First-principles data

Calculations on WSnSSe2Te (space group P3m1, no. 156) with HSE06 yield a theoretical Eg of 0.00 eV.
As measured, unstrained ZnTa2O6 (Pbcn) has a band gap of 4.36 eV. Calculations on ZnTa2O6 (space group C2, no. 5) (+2.4% (001) biaxial strain) with MN12-SX yield a theoretical Eg of 5.41 eV.
Experiment gives unstrained Pb3O4 (red lead, P42/mbc) a band gap of 2.25 eV. With r2SCAN+rVV10, we obtain for Pb3O4 (space group P21/c) (on the lattice of Sn3O4) a theoretical Eg of 2.46 eV.
With HSE06, we obtain for thoreaulite (SnTa2O6) a theoretical Eg of 2.99 eV.
Calculations on Pt4Te (space group P-421c) with HSEsol yield a theoretical Eg of 0.00 eV.
In experiments on unstrained Na3PS4 (P-421c), the band gap is 4.05 eV (powder, UV-vis diffuse reflectance). With HSE06, we obtain for Na3PS4 (space group Pmn21, no. 31) (lattice fixed to that of Na3PSe4) a theoretical Eg of 3.57 eV.
With MGGAC, we obtain for ErZrBi (space group P4/nmm) a theoretical Eg of 0.00 eV.
As measured, unstrained Cu2HgSnS4 (I-42m) has a band gap of 0.83 eV (powder, UV/Vis/NIR diffuse reflectance). Calculations on Cu2HgSnS4 (space group I-42m) (-1.5% uniaxial strain along [100]) with r2SCAN yield a theoretical Eg of 0.00 eV.
Calculations on PbTiO3 (space group Amm2) with DD-r2SCANH yield a theoretical Eg of 3.21 eV.
Calculations on TaNb3As2P2 (space group Cm, no. 8) (+0.75% (001) biaxial strain) with r2SCAN yield a theoretical Eg of 0.00 eV.
Calculations on C8H18N2Te4 (space group C2/m, no. 12) with ωB97X yield a theoretical Eg of 5.40 eV.
With HSE06, we obtain for VFeAs2 (space group Pmc21, no. 26) a theoretical Eg of 0.00 eV.
With HSEsol, we obtain for MgPt4PdSb (space group P4/mmm, no. 123) (-1.5% (001) biaxial strain) a theoretical Eg of 0.00 eV.
With vdW-DF2, we obtain for C26H10N4Se4 (space group P-1, no. 2) a theoretical Eg of 0.27 eV.
With HSE06+D3, we obtain for XeF2 (space group I4/mmm, no. 139) (uniaxially strained by -0.75% along [001]) a theoretical Eg of 4.78 eV.
Calculations on MgCdScN (space group P21/m, no. 11) (Pm site ordering, fraction of unlike pairs = 56%) with HSE06 yield a theoretical Eg of 0.00 eV.
Calculations on C4H10N4O2 (space group P21/c, no. 14) with DSH yield a theoretical Eg of 7.98 eV.
As measured, unstrained Cr2B (tetragonal, I4/mcm) has a band gap of 0 eV (metallic, no gap). With r2SCAN, we obtain for Cr2B (space group I4/mcm) (+2% uniaxial strain along [001], other dimensions held) a theoretical Eg of 0.00 eV.
Calculations on ordered BaIn2.5Al1.5 (space group P-4m2, no. 115) (at a pressure of 0.5 GPa) with LDA yield a theoretical Eg of 0.00 eV.
With LDA, we obtain for Ca6Zn2N (space group Fm-3m, no. 225) a theoretical Eg of 0.00 eV.
Experiment gives unstrained TeO2 (P41212) a band gap of 3.58 eV (powder, 295 K, diffuse reflectance). Calculations on α-TeO2 (space group P41212, no. 92) (+3% (001) biaxial strain) with HSE06 yield a theoretical Eg of 3.89 eV.
Calculations on Mg2Hf2Pt4SbAs3 (space group C2, no. 5) (under biaxial strain of -2.4% in the (001) plane, other dimensions fixed) with HSE06 (remark: doubtful: the gap is so narrow that the bands may be crossed or inverted) yield a theoretical Eg of 0.12 eV.
With HSE06, we obtain for SrScAgTe3 (space group P21/m) a theoretical Eg of 1.08 eV.
With TM, we obtain for Rb2InAsBr6 (space group R-3) a theoretical Eg of 0.00 eV.